DFT results

CdCl2-type nickel dichloride
functional: r2SCAN-L
volume: 21 Å³ per atom
experimental value: volume 20.31 Å³/atom (diffraction)

skutterudite Ru₄LaSb₁₂
functional: rev-vdW-DF2
bulk modulus: 98 GPa
experimental value: bulk modulus 98 GPa (filled skutterudite)

filled skutterudite Fe₄LaSb₁₂
functional: PBE+D3
spin moment of Fe: 0.29 μB

KSbSe₂ (P1̄)
functional: r2SCAN
volume: 32 Å³ per atom
experimental value: volume 30.48 Å³/atom (diffraction)